Simulation summary

InScY2N4 in P4mm, +2% biaxial strain in the (001) plane, other dimensions held by SCAN0 → computed smallest direct gap 2.508 eV
chalcopyrite silver thioaluminate, +2.4% biaxial strain in the (001) plane by HSE → computed smallest direct gap 3.167 eV, energy relative to the unstrained cell 4.254 meV/atom, mean in-plane stress, positive in tension 1.459 GPa [measured: unstrained AgAlS2 (I-42d): band gap = 3.13 eV (single crystal, room-temperature gap)]
ZnPb3STe2Se in Pm by HSE03 → computed smallest direct gap 1.120 eV
SnTi2S5Se in P3m1 by HSE06+D3(BJ) → computed smallest direct gap 0.600 eV
Zr2SnS6 in P-3m1 by mBEEF → computed smallest direct gap 2.019 eV
epsilon-indium(II) selenide, +0.8% uniaxial strain along [0001] by HSE06+D3 → computed smallest direct gap 1.278 eV [measured: unstrained InSe (P-6m2): band gap = 1.31 eV (4 K, near-band-edge photoluminescence peak)]
Cu2AgAsTe4 in I-42m, +1.6% biaxial strain in the (001) plane by HSE (remark: doubtful) → computed smallest direct gap 0.284 eV
ZnMgSe2 in R3m, +3% biaxial strain in the (0001) plane, other dimensions held by SOGGA11-X → computed smallest direct gap 4.149 eV
VS2IBr in P-1, on the lattice of NbS2IBr by HSE06+D3 → computed smallest direct gap 2.109 eV
Bi2O2Se in I4/mmm, +4.5% shear strain between [001] and [110] by PBE0 → computed smallest direct gap 2.859 eV, energy relative to the unstrained cell 1.539 meV/atom, shear stress 0.672 GPa
BiTeF in P3m1 by HSE06+D3 → computed smallest direct gap 1.791 eV
RhAsSe in P213 by HSE → computed smallest direct gap 1.983 eV
SnSi3 in Imm2, +1.6% uniaxial strain along [001] by mBEEF → computed smallest direct gap 0.550 eV
GaAlN2 in P-4m2 by GGA-PBEsol → computed smallest direct gap 2.710 eV
LiIBr2 in P63/mmc, -1% uniaxial strain along [1-100] by r²SCAN → computed smallest direct gap 0.940 eV
GaIn2Na3O6 in P-31m, +1% uniaxial strain along [0001] by GW (G₀W₀@r2SCAN) → computed smallest direct gap 4.105 eV
La2CuAsS5 in Ima2 by rev-vdW-DF2 → computed smallest direct gap 1.534 eV
InScYN3 in P3m1, -3% biaxial strain in the (0001) plane, other dimensions held by DD-RSH-CAM → computed smallest direct gap 3.077 eV
Sn3Cd2HgTe6 in P3m1 by GGA-PBEsol → computed smallest direct gap 0.518 eV
NaAlS2 in P-3m1 by GW (G₀W₀@HSE06) → computed smallest direct gap 5.125 eV
GeBiTe3 in R-3, +1.5% uniaxial strain along [1-100] by HSE06+D3(BJ) → computed smallest direct gap 0.597 eV, energy relative to the unstrained cell 1.042 meV/atom, uniaxial stress, positive in tension 0.710 GPa
AlCa2AsO6 in Fm-3m by HSE → computed smallest direct gap 4.081 eV
GeSi11 in P-4m2 by HSEsol → computed smallest direct gap 1.156 eV
Cd2MgSe3 in Cmc21, +2% biaxial strain in the (001) plane, other dimensions held by HSE → computed smallest direct gap 2.072 eV, energy relative to the unstrained cell 7.649 meV/atom, mean in-plane stress, positive in tension 2.093 GPa
HgMgTe2 in P-4m2, +0.5% biaxial strain in the (001) plane by r²SCAN → computed smallest direct gap 0.991 eV
CaSrCs2Br6 in Fm-3m by DD-RSH-CAM → computed smallest direct gap 7.115 eV
NaYO2 in P63/mmc, +1% uniaxial strain along [11-20] by HSE → computed smallest direct gap 5.588 eV, energy relative to the unstrained cell 0.895 meV/atom, uniaxial stress, positive in tension 2.035 GPa
TlCaO6Br in P312, on the lattice of CaTlO6I by GAM → computed smallest direct gap 0.574 eV
Fr2AsOCl4F in I4mm by GGA-PBEsol → computed smallest direct gap 1.840 eV
Hg3ZnTe4 in Amm2 by HSE → computed smallest direct gap 0.455 eV
Ga2Li2S3Se in C2, +2.25% shear strain between [001] and [010] by DD-r2SCANH → computed smallest direct gap 4.655 eV
BaSr2MgTe4 in Cmmm by r²SCAN → computed smallest direct gap 2.036 eV